At the HSE level, InS3Si (space group R-3) shows a calculated Eg^dir of 2.84 eV.

According to HSE, Sc2GeTe4 (space group C2/m) has a calculated Eg^dir of 1.58 eV.

At the HSE level, NaV2O4 (space group Pmmn) shows a calculated Eg^dir of 1.75 eV, a volumetric mass density of 3.75 g/cm³ and an E_hull (compound itself excluded from the hull) of 43 meV/atom.

At the HSE06+D3 level, OTeZr (space group P4/nmm) shows a calculated Eg^dir of 1.32 eV, a volumetric mass density of 7.05 g/cm³ and an E_hull (compound itself excluded from the hull) of 4 meV/atom.

At the r2SCAN+U level, GeMgO3 ilmenite shows a calculated Eg^dir of 5.00 eV and a calculated band gap with SOC of 4.86 eV. Experimentally, GeMgO3 (Pbca) has an optical gap of 5.68 eV (polycrystal, 295 K, diffuse reflectance).

At the HSE level, CsCu2Se4Ta (space group Ama2) shows a calculated Eg^dir of 2.75 eV and a calculated band gap with SOC of 2.68 eV.

According to HSE, F5Li2Sb (space group Cm) has a calculated Eg^dir of 6.73 eV and a calculated band gap with SOC of 6.42 eV.

According to HSE, HfRb4S4 (space group I-42m) has a calculated Eg^dir of 3.45 eV.

According to HSE, Bi2CaNb2O9 (space group Cmc21) has a calculated Eg^dir of 4.03 eV. In the lab, it shows a band gap of 3.46 eV (powder, UV-visible absorption edge).

According to HSE, ordered BeTe0.75Se0.25 (space group P-4m2) has a calculated Eg^dir of 2.60 eV.

At the HSE level, AlDyO3 perovskite (remark: 4f levels left out) shows a calculated Eg^dir of 7.47 eV and a calculated band gap with SOC of 7.40 eV.

At the HSE level, CdGeO3 (space group C2/c) shows a calculated Eg^dir of 3.43 eV and a calculated band gap with SOC of 3.26 eV.

According to HSE, Nb2Pd3Se8 (space group Pbam) has a calculated Eg^dir of 0.99 eV.

According to r²SCAN, Hf3N4 (space group Pnma) has a calculated Eg^dir of 0.30 eV. When Hf3N4 (I-43d) is measured, the band gap is 2.05 eV (soft X-ray absorption and emission spectroscopy).

According to HSE, AgZnGaS3 (space group C222) has a calculated Eg^dir of 2.08 eV.

According to r²SCAN, AlGeRe (space group I4mm) has a calculated Eg^dir of 0.77 eV.